Ba2GaLuSe5 (Cmc21) / r²SCAN / volume 29.3 Å3/atom
As3LaZn3 (R-3) / r²SCAN / volume 22.7 Å3/atom; vs experiment: As3LaZn3 (Pnma): volume = 21.41 Å³/atom (296 K, diffraction)
CsN27Ti24 (P-31m) / r²SCAN / volume 11.1 Å3/atom
TiSi2O6 (C2/c) / r²SCAN / volume 11.6 Å3/atom
In7Mg4S16Tl (P2/m) / r²SCAN / volume 22.4 Å3/atom
B4C5K2N3 (Amm2) / r²SCAN+rVV10 / volume 15.6 Å3/atom
α-CdO4S (Pmn21) / r²SCAN+rVV10 / volume 12.0 Å3/atom; vs experiment: volume = 12.12 Å³/atom (diffraction)
CaPdZnSi2 (I-4m2) / r²SCAN / volume 17.3 Å3/atom
HgS3Zn2 (Fdd2) / HSE / volume 21.7 Å3/atom
IrKSb (P4/nmm) / r²SCAN+rVV10 / volume 26.7 Å3/atom
ordered Cd0.5Zn0.5ZrN2 (P3m1) / HSE / volume 13.0 Å3/atom
Sr3Lu(BO3)3 (P63) / HSE / volume 12.9 Å3/atom
Cu4ZnZr (F-43m) / r²SCAN / volume 13.6 Å3/atom
BaNiO3 (Pnma) / r²SCAN+U / volume 13.2 Å3/atom; vs experiment: BaNiO3 (P63mc): volume = 13.20 Å³/atom (diffraction)
MoTaW (P4/nmm) / r²SCAN / volume 16.4 Å3/atom
Ca3MgO4 (I-43m) / r²SCAN / volume 12.7 Å3/atom
Mg6O36TcV11 (Cm) / r²SCAN / volume 11.2 Å3/atom
GeN4Si2 (P63/m) / r²SCAN / volume 11.0 Å3/atom
Cs2Ca4SiAs2 (I4/mmm) / r²SCAN / volume 34.8 Å3/atom
Au2C2Hf2Ti (R-3m) / r²SCAN / volume 14.9 Å3/atom
CsGe4Ir4La (P4/nmm) / r²SCAN / volume 22.0 Å3/atom
orthorhombic MgN2Si (Pna21) / r²SCAN / volume 10.6 Å3/atom
Cu2O3Si (P2221) / r²SCAN / volume 16.1 Å3/atom
CsAsS3 (P21) / r²SCAN+rVV10 / volume 29.7 Å3/atom
LaO4Ta (P2/c) / HSE / volume 13.8 Å3/atom; vs experiment: LaO4Ta (Cmc21): volume = 13.72 Å³/atom (diffraction)
ReO2(AsO4) (P-1) / r²SCAN+rVV10 / volume 12.6 Å3/atom
KSb5Ti3 (P6/mmm) / r²SCAN+rVV10 / volume 27.4 Å3/atom
Na3O6SbSr2 (Fddd) / r²SCAN / volume 13.8 Å3/atom
Ti2Bi (I4/mmm), no spin / r²SCAN+rVV10 / volume 20.1 Å3/atom
GePt3Sn5 (I-4m2) / r²SCAN / volume 21.9 Å3/atom
HfPt5Ga (P4/mmm) / r²SCAN / volume 16.2 Å3/atom
Ge3Nd2O9 (P-1) / r²SCAN / volume 12.1 Å3/atom